Computed values

Crystal & Symmetry & Method & Electron effective mass [electron masses] & experimental value \\
\hline
Rb6Au2Br3Cl & C2/m & r2SCAN+rVV10 & 0.76 & - \\
PuGdH$_2$I$_4$ & P-6m2, hexagonal & r2SCAN+rVV10 & 9.40 & - \\
Pr$_3$Si$_2$S$_8$I & C2/c, monoclinic & r²SCAN & 1.70 & - \\
LuCaF$_5$ & C2/c, monoclinic & r²SCAN & 0.75 & - \\
Rb2Tl2GeO4 & P21/m & r2SCAN+rVV10 & 0.86 & - \\
NaClO2 & C2/c & r²SCAN & 1.10 & - \\
KAgZnBr4 & P21/m & r2SCAN+rVV10 & 0.33 & - \\
bismuth oxytelluride & I4/mmm, tetragonal & r²SCAN & 0.18 & Bi2O2Te (I4/mmm): electron mass 0.1 m_e (nanostructure, in the basal plane, Shubnikov-de Haas oscillations) \\
FeKRb$_2$OF$_5$ & I4mm, tetragonal & r2SCAN+U & 2.70 & - \\
CaHfP$_2$O$_8$ & Pnma, orthorhombic & r²SCAN & 7.40 & - \\
calcium molybdenum oxide & I4$_1$/amd, tetragonal & r²SCAN & 1.30 & - \\
W3MoTe2Se6 & P3m1 & r2SCAN+rVV10 & 0.77 & - \\
C$_{18}$H$_{16}$N$_4$O$_2$S & P1, triclinic & r2SCAN+rVV10 & 7.50 & - \\
MoScMg$_2$O$_6$ & P1, triclinic & r2SCAN+U & 5.50 & - \\
MgBiS$_2$Br & C2/m, monoclinic & r²SCAN & 0.46 & - \\
BaLi$_4$As$_2$ & R-3m, rhombohedral & r²SCAN & 0.46 & - \\
Ba4As2O & P21/m & r2SCAN+rVV10 & 0.38 & - \\
KCuC$_2$O$_6$ & R-3, rhombohedral & r²SCAN & 15.00 & - \\
Ag$_2$BaTe$_2$ & Pnma, orthorhombic & r2SCAN+rVV10 & 0.49 & - \\
Mo$_4$Nd$_2$BaO$_{16}$ & C2/c, monoclinic & r²SCAN & 13.00 & - \\
MnGeS$_3$O$_{12}$ & R3c, rhombohedral & r2SCAN+U & 0.47 & - \\
InMgKP$_2$ & C2/m, monoclinic & r2SCAN+rVV10 & 0.22 & - \\
PaBiLi$_2$O$_6$ & R-3, rhombohedral & r²SCAN & 2.20 & - \\
Mg30CrVO32 & P4/mmm & r2SCAN+U & 2.70 & - \\
NbO$_5$As & Pnma, orthorhombic & r²SCAN & 1.00 & - \\
TlCs$_5$Cl$_6$ & C2/m, monoclinic & r2SCAN+rVV10 & 2.10 & - \\
KMo$_3$O$_{14}$P$_2$ & P2$_1$/m, monoclinic & r2SCAN+U & 8.10 & - \\
uranium(IV) phosphite & P-3m1, trigonal & r2SCAN+rVV10 & 11.00 & - \\
SnPtGdLi & F-43m, cubic & r²SCAN & 0.90 & - \\
Li3PuO4 & I4/mmm & r²SCAN & 7.00 & - \\
RbMnBrCl2 & R-3m & r2SCAN+U+rVV10 & 3.90 & - \\
Be$_2$TlCsF$_8$ & C2/m, monoclinic & r²SCAN & 1.60 & - \\